{"compound": "FeBr2", "space_group": "Pnma", "method": "r2SCAN+U+rVV10", "atomic volume [Å^3/atom]": 25.1, "observed": "FeBr2 (P-3m1): volume = 25.63 Å³/atom (293 K, diffraction)"}